DFT results

- Rh6MoNb [P-6m2, hexagonal]: vdW-DF2 computed Eg 0.00 eV
- GaZnPS [R3m, rhombohedral], biaxial ε∥ = -0.5%, (0001) plane: WC volume 19.8 A^3/atom
- CuAu-ordered GaSb0.5As0.5 [P-4m2, tetragonal]: DFT-PBE unit-cell parameter a 4.235 angstrom, lattice constant c 5.983 angstrom, theoretical density 5.201 g cm⁻³, mean nearest-neighbour distance 2.565 angstrom
- Fe2NiNO [I4mm], -0.8% biaxial strain in the (100) plane: DFT-PBE volume 10.1 A^3/atom
- B1 AlN: DFT-r2SCAN computed Eg 5.55 eV [observed: AlN (phase not stated): band gap 6.2 eV (extrapolated to 0 K, Varshni fit)]
- CdSbS2Br [C2/m, monoclinic], uniaxially strained by +1.5% along [100]: DFT-PBEsol volume 24.0 A^3/atom [observed: unstrained CdSbS2Br (C2/m): volume 24.56 Å³/atom (293 K, diffraction)]
- Ag2TaSbO6 [R-3]: PET-OMat-S (machine-learned potential) volume 12.3 A^3/atom
- Mn2CaBaO6 [P4/mmm, tetragonal], biaxial ε∥ = +0.5%, (001) plane: PET-OMat-S (machine-learned potential) (remark: not the ground state) volume 12.0 A^3/atom
- simple cubic Sn: PET-MAD-S 1.6 (machine-learned potential) volume 28.6 A^3/atom [observed: Sn (I41/amd): volume 27.05 Å³/atom (diffraction)]
- VTaS5 [Pmm2, orthorhombic], at a pressure of 3 GPa: DFT-PBE (remark: doubtful) computed Eg 0.00 eV
- HfSiC2 [P3m1, trigonal]: DFT (LDA) volume 12.7 A^3/atom
- ZrTaSiGe [Pmm2], at 16 GPa: MS2 computed Eg 0.00 eV
- normal spinel Ga2CuO4: DFT-PBEsol elastic modulus C44 72.14 GPa, maximum site-projected spin moment 0.606 μB, Poisson's ratio (Hill) 0.385, isotropic aggregate VP 6.314 km s⁻¹, transverse elastic wave velocity in the polycrystal 2.734 km s⁻¹, Debye temperature from elastic constants 422.5 K
- ZrAl2SrO6 [Imm2, orthorhombic], at a pressure of 6 GPa: DFT-PBE distance from Al to its farthest first-shell neighbor 2.018 angstrom, (V − V0)/V0 -3.352 %
- ordered Si0.5Ge0.5 [I-4m2, tetragonal]: DFT-r2SCAN density of states within about 0.2 eV of the Fermi energy 0.342 states/eV per atom, mean Fermi velocity ⟨vF⟩ 13.86 10⁵ m/s
- spinel Si3N4, at a pressure of 6 GPa: DFT-PBEsol electron effective mass m* 0.38 m0 [observed: Si3N4 (amorphous): electron mass 0.5 m_e (film, approximate value)]